First-principles data

| Compound | Space group | Case | Method | Remark | Result | expt. |
|---|---|---|---|---|---|---|
| Ni2SiO4 | Pnma | - | r2SCAN+U+rVV10 | - | enthalpy of formation -2.0 eV/atom | formation enthalpy = -1397 kJ/mol (olivine, 298.15 K, combined solution calorimetry and phase equilibria) |
| cubic La8SiTe7 | No. 225 | - | r2SCAN+rVV10 | - | total magnetic moment per atom 0.0 Bohr magnetons per atom | - |
| tetragonal TaVC2 | No. 141 | - | r2SCAN | - | enthalpy of formation -0.6 eV/atom | - |
| rhombohedral Ca3Pb3Bi6Te16 | No. 166 | - | r2SCAN | - | total magnetic moment per atom 0.0 Bohr magnetons per atom | - |
| monoclinic BiZnO2Cl(100) slab | No. 11 | - | r2SCAN+rVV10 | - | γ_surf 0.4 J/m^2 | - |
| NaSnP | R-3m | - | r2SCAN+rVV10 | - | V/N 25 Å3/atom | - |
| monoclinic Ni5Ge3(131) slab | No. 15 | without spin polarization | r2SCAN | - | workfunction 4.9 eV | - |
| rhombohedral PbNi2SnO6 | No. 146 | - | r2SCAN+U | - | modulus of elasticity in shear 78 GPa; modulus of elasticity 204 GPa | - |
| rutile chromium dioxide | No. 136 | - | r2SCAN | - | bulk modulus 255 GPa | bulk modulus = 235 GPa (powder, high-pressure X-ray diffraction) |
| L12 MgAl3(100) slab | - | - | r2SCAN | - | γ_surf 1.0 J/m^2 | - |
| tetragonal Pd3Hg | No. 139 | - | r2SCAN | - | V/N 16 Å3/atom | - |
| rhombohedral Ca2AsI | No. 166 | Te(I) | the study of a defect (r2SCAN, against HSE06's band edges) | - | E_form (mid-gap Fermi level, growth conditions favoring the defect) -0.02 eV | - |
| KSr3Pb3Cl13 | R3 | - | r2SCAN | - | total magnetic moment per atom 0.0 Bohr magnetons per atom | - |
| hexagonal Pd4VMo7N6(0001) slab | No. 187 | - | r2SCAN | on the first side of (0001), with the saddle 0.30 eV below the gas | ΔE‡_diss from H2S(g) (r²SCAN) 0.00 eV | - |
| monoclinic KCr2Te4 | No. 11 | - | r2SCAN+rVV10 | - | enthalpy of formation -0.6 eV/atom | - |
| orthorhombic Ca2NiSi3(012) slab | No. 70 | without spin polarization | PBEsol | - | γ_surf 1.2 J/m^2 | - |
| orthorhombic strontium lutetium oxide (SrLu2O4) | No. 63 | - | r2SCAN | - | enthalpy of formation -3.6 eV/atom | - |
| monoclinic Sc11Te16 | No. 10 | - | r2SCAN+rVV10 | - | crystal elongation from the Wulff construction 1.09; particle flatness (Wulff model) 1.13; surface area fraction of the dominant form on the equilibrium crystal shape 48 %; average surface energy of the equilibrium crystal shape 0.53 J/m^2; 5 nm particle formation energy -1.306 eV/atom | - |
| tetragonal InGaN2 | No. 81 | - | r2SCAN | - | total magnetic moment per atom 0.0 Bohr magnetons per atom | - |
| trigonal Sr6HfZr2Ge2SiO18 | No. 147 | - | r2SCAN | - | calculated Eg 4.7 eV | - |
| triclinic RbKPdTeO5 | No. 2 | - | r2SCAN | - | V/N 19 Å3/atom | - |
| rhombohedral RbLuO2 | No. 166 | - | HSE06 | - | calculated direct band gap 5.16 eV; calculated electronic band gap Eg with SOC included 4.97 eV | - |
| monoclinic AgZnF4 | No. 14 | - | r2SCAN | - | total magnetic moment per atom 0.0 Bohr magnetons per atom | - |
| RbLi2TaSi4O12 | C2 | - | r2SCAN | - | modulus of elasticity in shear 42 GPa; modulus of elasticity 105 GPa | - |